Computed values

SbNSe (P21/c, No. 14), (001) plane strained biaxially by +2%, remaining dimensions unchanged by r2SCAN+D3(BJ) => calculated VBM–CBM gap 1.28 eV
Ca2RuPtO6 (C2/m) by mBEEF => ΔHf -1.93 eV/atom
IrPtNiGa (P4/nmm, No. 129) by HSE06 (remark: doubtful) => ΔHf -0.51 eV/atom
Ca2CoPO6 (Fm-3m, No. 225) by r2SCAN (remark: doubtful: the run may have ended in a false, metastable or unconverged electronic or spin state) => lowest zone-center optical phonon frequency (negative if imaginary) -786.1 1/cm
In3TiSn2O6 (C2/m, No. 12), ordered C2/m structure with 67% unlike-atom pairs by HSE06 => net magnetization 0.09 Bohr magnetons per atom
ordered ScSe0.2S0.8 (Immm, No. 71) by HSE06 => calculated VBM–CBM gap 0.00 eV
TiSe (P63/mmc, No. 194) by HSE06 => near-Fermi-level density of states (DOS, window half-width ≈ 0.2 eV) 0.344 states/eV per atom
NaCrSe2 (P-3m1) by HSE06 => largest atomic spin magnetic moment 3.116 μ_B; vs lab value: NaCrSe2 (R-3m): ordered moment 2.36 μB (for Cr, powder neutron diffraction)
BaScAuTe3 (Cmcm, No. 63), (001) plane strained biaxially by -2.4%, remaining dimensions unchanged by r2SCAN => calculated VBM–CBM gap 0.49 eV
Ba3OsSb2O6 (P-3m1, No. 164) by r2SCAN => crystallographic density Dx 7.659 g/cm3, average nearest-neighbor distance ⟨dNN⟩ 2.253 Å, lattice parameter along the a axis 5.799 Å, length of lattice vector c 7.012 Å, mean distance d_avg of the 6 nearest atoms from the Os site 2.116 Å
Zn4ScAlO7 (P63/mmc, No. 194) by r2SCAN => ΔHf -2.40 eV/atom
Cs2PbF2I4 (I4/mmm, No. 139) by HSE06 => calculated VBM–CBM gap 1.30 eV
SbAl4PAs4 (Imm2), at 8 GPa by PBEsol => near-Fermi-level density of states (DOS, window half-width ≈ 0.2 eV) 0.308 states/eV per atom
tetragonal LaVO4 (I41/amd), -2% uniaxial strain along [100] by r2SCAN => length of lattice vector c 6.584 Å, crystallographic density Dx 4.684 g/cm3, average nearest-neighbor distance ⟨dNN⟩ 1.830 Å, min. O–1NN distance 1.712 Å, maximum first-shell O–neighbour separation r_max 1.715 Å, mean transverse strain ε_trans 0.359 %; vs lab value: unstrained LaVO4 (I41/amd): a = 7.458, c = 6.542 Å (X-ray diffraction)
FeIn3 (P42/mnm, No. 136), cell parameters taken from RuIn3 by PBEsol => net magnetization 0.28 Bohr magnetons per atom
Ti5In3 (Cmmm, No. 65) by rMS-RPBEl => ΔHf -0.17 eV/atom
Ti2Co3Ni2Al3 (P4mm, No. 99), +4.5% [100] uniaxial strain, lateral dimensions fixed by PBEsol => net magnetization 0.01 Bohr magnetons per atom
RbIBr6 (R-3m, No. 166) by r2SCAN => strong optical absorption onset E_onset at 10 μm⁻¹ 1.114 eV, refractive index n (λ = 589 nm) 2.003, refractive index n (λ = 193 nm) 1.660, extinction coefficient κ (λ = 193 nm) 0.225
Lu3HfN4 (Cmmm, No. 65) by MS-PBEl => ΔHf -1.75 eV/atom
LaAg4In (Cmmm, No. 65) by PBEsol => volume per atom 21.2 Å³/atom
La3CuZrS7 (P63) by PET-OMat-S (machine-learned potential) => volume per atom 24.1 Å³/atom
FrCsMnF5 (Pmmm) by r2SCAN+rVV10 => largest atomic spin magnetic moment 3.406 μ_B
TaW4Co4 (I4/mmm, No. 139), cell parameters taken from TaW4Mo4 by PBEsol => bulk elastic modulus 121 GPa
MgCd3Zn2Se6 (Cm, No. 8), (001) plane strained biaxially by -1.5%, remaining dimensions unchanged by HSE06 => calculated min. direct gap 2.045 eV
LiNbRhTl (F-43m) by vdW-DF-C09 => hole effective mass (harmonic mean over directions) 0.302 m_e, Voigt–Reuss–Hill shear modulus 52.80 GPa, Hill Young's modulus EH 141.2 GPa, C11 196.1 GPa, C12 118.8 GPa
Hf2ZnAl (Amm2, No. 38) by MACE-MPA-0 (machine-learned potential) => elastic Debye temperature θD 312.9 K
ordered CoMoSi1.5Ge0.5 (P4mm, No. 99) by PET-OMat-S (machine-learned potential) (remark: without LO-TO splitting) => maximum zone-center phonon frequency (no LO-TO splitting) 330 1/cm
ordered MnRu2Si0.5Ge0.5 (P4/mmm, No. 123) by MS0 => net magnetization 0.75 Bohr magnetons per atom
Al2Se3S2 (Cm, No. 8) by PBEsol => me* 0.61 m_e
Pt5CuP (P4/mmm, No. 123) by vdW-DF-C09 => ΔHf -0.20 eV/atom
CuV3O8 (C2/m, No. 12), -0.5% (010) biaxial strain by r2SCAN (remark: doubtful: the result may have an error that comes from the set-up or the analysis) => net magnetization 0.17 Bohr magnetons per atom
Nb3WMo4 (P4/mmm, No. 123) by rSCAN => calculated VBM–CBM gap 0.00 eV